{"formula": "YVO4", "sg": "Cmcm", "xc": "DFT (r2SCAN)", "structural energy difference relative to the I41/amd form [meV atom⁻¹]": 96.68}
{"formula": "LaPdSn", "sg": "P-62m", "xc": "PBEsol+U+SOC", "mean density of states in a window of roughly ±0.2 eV centred on EF [states/eV per atom]": 0.300}
{"formula": "Zr4CN3", "sg": "Cmmm", "xc": "DFT-LDA", "remark": "doubtful: it includes the strain energy of another functional's geometry", "ΔEf [eV/atom]": -1.9}
{"formula": "Ga3PAs2", "sg": "Imm2", "xc": "DFT-LDA", "ΔEf [eV/atom]": -0.3}
{"formula": "Au3O2", "sg": "R-3m", "xc": "AM05", "mean density of states in a window of roughly ±0.4 eV centred on EF [states/eV per atom]": 0.440}
{"formula": "InBa3O", "sg": "Pm-3m", "xc": "PET-OMAD-S (machine-learned potential)", "remark": "without LO-TO splitting", "ω_max(Γ) [cm⁻¹]": 114}
{"formula": "Cs3Rb3H3Br2Cl", "sg": "Cm", "xc": "DFT (PBEsol)", "G_VRH [GPa]": 6.34, "polycrystalline Young's modulus (Hill) [GPa]": 16.00, "highest zone-center phonon frequency of the computed cell [cm⁻¹]": 538.6, "mixing enthalpy with respect to R3m CsRbHCl and R3m CsRbHBr [meV atom⁻¹]": 1.273, "ν (Hill average)": 0.263, "longitudinal sound speed in the polycrystalline material [km/s]": 2.419}
{"formula": "AlMo5", "sg": "Cmmm", "xc": "DFT (PBEsol)", "intrinsic resistivity at 300 K [μΩ·cm]": 29}
{"formula": "BaZnO2", "sg": "Cmcm", "xc": "DFT (r2SCAN)", "average κL at 300 K [W/(m K)]": 4.850, "directionally averaged lattice thermal conductivity at 300 K without isotope scattering [W/(m K)]": 4.879}
{"formula": "Bi2SnHg", "sg": "I-42d", "xc": "DFT (r2SCAN)", "calculated density [g/cc]": 7.940, "average nearest-neighbor distance ⟨dNN⟩ [Å]": 2.918, "unit-cell parameter a [Å]": 6.788, "length of lattice vector c [Å]": 13.38, "average Hg-site bond length (4 nearest neighbors) [Å]": 2.909}
{"formula": "Y3PdAg2", "sg": "P-3m1", "xc": "PET-OMAD-S (machine-learned potential)", "remark": "without LO-TO splitting", "ω_max(Γ) [cm⁻¹]": 158}
{"formula": "Mg5SSe4", "sg": "Immm", "case": "+1.2% uniaxial strain along [010]", "xc": "DFT (r2SCAN)", "energy relative to the unstrained structure [meV atom⁻¹]": 0.924, "longitudinal stress in uniaxial tension (+) or compression (−) [GPa]": 1.256}
{"formula": "Ni3Sn4", "sg": "C2/m", "case": "at 20 GPa", "xc": "hybrid DFT (HSE06)", "volume [Å³ per atom]": 15, "experimental value": "Ni3Sn4 (C2/m) at ambient pressure: volume = 17.86 Å³/atom (diffraction)"}
{"formula": "Sn6SiO8", "sg": "F-43m", "case": "at 2.5 GPa", "xc": "DFT (PBEsol)", "calculated lowest direct bandgap [eV]": 1.363}
{"formula": "SnCoCl5F", "sg": "P1", "xc": "HSEsol", "conduction-band effective mass [mₑ]": 0.62}
{"formula": "CoMn", "sg": "Pm-3m", "xc": "DFT (PBEsol)", "remark": "without LO-TO splitting", "ω_max(Γ) [cm⁻¹]": 276}
{"formula": "Cd3Mg3Se5Te", "sg": "P3m1", "xc": "MACE-MPA-0 (machine-learned potential)", "remark": "without LO-TO splitting", "ω_max(Γ) [cm⁻¹]": 292}
{"formula": "Hf2CAs", "sg": "P6_3/mmc", "xc": "LAK", "calculated band gap [eV]": 0.0}
{"formula": "Ag3Co2", "sg": "R-3m", "xc": "HISS", "remark": "doubtful: it relaxed to a cell whose proportions differ from the given one's by over 8%", "calculated band gap [eV]": 0.0}
{"formula": "galena (lead sulfide)", "case": "+2% biaxial strain in the (111) plane", "xc": "DFT (PBEsol)", "volume [Å³ per atom]": 26, "experimental value": "unstrained PbS (Fm-3m): volume = 26.06 Å³/atom (250 K, diffraction)"}
{"formula": "ZrMo2N", "sg": "P4/nmm", "xc": "hybrid DFT (HSE06)", "lowest zone-center optical phonon frequency (negative if imaginary) [cm⁻¹]": 97.37}
{"formula": "PtMn5", "sg": "Cmmm", "xc": "PET-OMat-S (machine-learned potential)", "remark": "without LO-TO splitting", "ω_max(Γ) [cm⁻¹]": 235}
{"formula": "Sr4SeTe2S", "sg": "Cmmm", "xc": "PET-OMat-S (machine-learned potential)", "volume [Å³ per atom]": 34}
{"formula": "Mn6Se4TeS", "sg": "Cm", "xc": "DFT-LDA", "remark": "doubtful: it includes the strain energy of another functional's geometry", "ΔEf [eV/atom]": -0.1}